First-principles data

AsSbSe2Te (#10) / HSE06 (remark: doubtful: the step to a band edge, which was taken from another method's bands, may not hold here) / calculated direct band gap: 0.415 eV
scheelite-type CaMoO4 (I41/a), -0.5% biaxial strain in the (001) plane / HSE06@PBE / calculated direct band gap: 5.264 eV [experiment: unstrained CaMoO4 (tetragonal scheelite, I41/a): band gap 3.79 eV (powder, UV-vis diffuse reflectance)]
AlSb (F-43m), -1.2% biaxial strain in the (001) plane / GW (G0W0 from PBE) / calculated direct band gap: 2.084 eV [experiment: AlSb (F-43m): smallest direct gap 2.22 eV (single crystal, 300 K, p-type, electroreflectance)]
SnO2 (P42/nmc) / GW (G0W0 from PBE) / calculated direct band gap: 2.266 eV [experiment: SnO2 (P42/mnm): band gap 3.47 eV (298 K)]
InGaPAs (P3m1) / HSE06+D3(BJ) / calculated direct band gap: 0.948 eV
Zr3GeO8 (P4/mmm), at 4.5 GPa / LDA / calculated direct band gap: 0.301 eV
ordered Sc0.5In0.5N (#156) / GW (G0W0 from PBE) / calculated direct band gap: 2.161 eV
Cd2F6Pb (#139), +3% (001) biaxial strain / HSE06@PBE / calculated direct band gap: 4.667 eV
Cu2KLiTe2 (#164) / PBE / calculated direct band gap: 0.791 eV
Cl2Pb, freestanding sheet, in-plane εxx = εyy = +4.5% / HSE06 / calculated direct band gap: 4.843 eV
O5TiW (#26), -1% (001) biaxial strain / PBE / calculated direct band gap: 2.369 eV
ScNbO4 (P-4m2) / LAK / calculated direct band gap: 2.506 eV [experiment: ScNbO4 (monoclinic wolframite-type, P2/c): band gap 4.8 eV (powder, UV-vis diffuse reflectance)]